hybrid DFT (HSE06) run on ScTaCo₂Bi₂ (space group Pmn2₁, orthorhombic) finished: V/N = 18.6 A^3/atom
DFT (r2SCAN) run on In2V2O7 (space group C2/m) finished: V/N = 13.3 A^3/atom
hybrid DFT (HSE06) run on CuAuAgIn₂Sn (space group Pmm2, orthorhombic) finished: V/N = 21.9 A^3/atom
DFT (r2SCAN) run on InCdBr₃ (space group Pnma, orthorhombic) finished: V/N = 31.1 A^3/atom
DFT (r2SCAN) run on Ta₅W₄Al (space group P4/mmm, tetragonal) finished: V/N = 16.8 A^3/atom
MACE-MPA-0 (machine-learned potential) run on Cu₃NiAl₆ (space group Amm2, orthorhombic) finished: V/N = 13.8 A^3/atom
PET-MAD-S 1.6 (machine-learned potential) run on ordered Sr₀.₅Ca₁.₅Zn (space group P4mm, tetragonal) finished: V/N = 32.0 A^3/atom
DFT (r2SCAN) run on TiRuAl2 (space group F-43m) finished: V/N = 14.3 A^3/atom
MEAM (force field) run on VCo3 (space group Pm-3m) finished: V/N = 11.2 A^3/atom; vs measured: VCo3 (P6/mmm): volume = 11.21 Å³/atom (diffraction)
PET-MAD-S 1.6 (machine-learned potential) run on K2MgZrSeS3 (space group Pm) finished: V/N = 23.8 A^3/atom
PET-OMAD-S+D3(BJ) (machine-learned potential) run on Sc2Sb2S3Te3 (space group Pm) finished: V/N = 24.8 A^3/atom
MACE-MPA-0 (machine-learned potential) run on Ca₄In₂O (space group I4₁/amd, tetragonal) finished: V/N = 24.8 A^3/atom
PET-OMAD-S (machine-learned potential) run on Y₂PtGa₂ (space group C2/m, monoclinic) finished: V/N = 20.8 A^3/atom
DFT-PBEsol run on CaRu2SiP (space group Fmm2) finished: V/N = 16.0 A^3/atom
PET-OMat-S (machine-learned potential) run on MoSiGe (space group Cmmm, orthorhombic) finished: V/N = 14.4 A^3/atom
DFT-PBEsol run on Sc10Ag8SnSi (space group I4/mmm) finished: V/N = 19.4 A^3/atom
PET-OMat-S (machine-learned potential) run on CdZn3Te4 (space group R3m) finished: V/N = 31.2 A^3/atom
DFT-PBEsol run on LiAl₂Pt₃Pd₆ (space group C2/m, monoclinic) finished: V/N = 14.2 A^3/atom
r²SCAN+D4 run on LiCdInTeSe2 (space group P1) finished: V/N = 28.8 A^3/atom
PET-MAD-S 1.6 (machine-learned potential) run on Ta₄GaTeSe₃S₄ (space group R3m, rhombohedral) finished: V/N = 22.2 A^3/atom
DFT (r2SCAN) run on Cu₃AgP₄Se₄ (space group Pm, monoclinic) finished: V/N = 20.2 A^3/atom
PET-OMat-S (machine-learned potential) run on IrWO₄ (space group I4₁md, tetragonal) finished: V/N = 11.5 A^3/atom
DFT-PBEsol run on MoInO₄ (space group P2₁/c, monoclinic) (remark: doubtful) finished: V/N = 12.0 A^3/atom
rVV10 run on HfZrVS₆ (space group P312, trigonal) finished: V/N = 21.2 A^3/atom
SevenNet-l3i5 (machine-learned potential) run on Sr₂LaFe₃O₉ (space group P-3m1, trigonal) finished: V/N = 12.0 A^3/atom
DFT-PBEsol run on Hf4Ag3PdCu4 (space group I4mm) finished: V/N = 16.1 A^3/atom
DFT-PBEsol run on germanium disulphide (GeS₂) (space group Fdd2, orthorhombic) finished: V/N = 27.5 A^3/atom; vs measured: volume = 24.82 Å³/atom (diffraction)
DFT (r2SCAN) run on Co₁₂CuPd₃ (space group P-6m2, hexagonal) finished: V/N = 11.7 A^3/atom
DFT (r2SCAN) run on CoNi₂Si₃ (space group P4/mmm, tetragonal) finished: V/N = 10.7 A^3/atom
DFT (r2SCAN) run on RhBiSe (space group P2₁3, cubic) finished: V/N = 21.2 A^3/atom
MACE-MPA-0 (machine-learned potential) run on SrY₂Ni₄Ga₂ (space group C2/m, monoclinic) finished: V/N = 19.0 A^3/atom
DFT-PBEsol run on ScGa₃Al₃N₇ (space group Cm, monoclinic) finished: V/N = 11.4 A^3/atom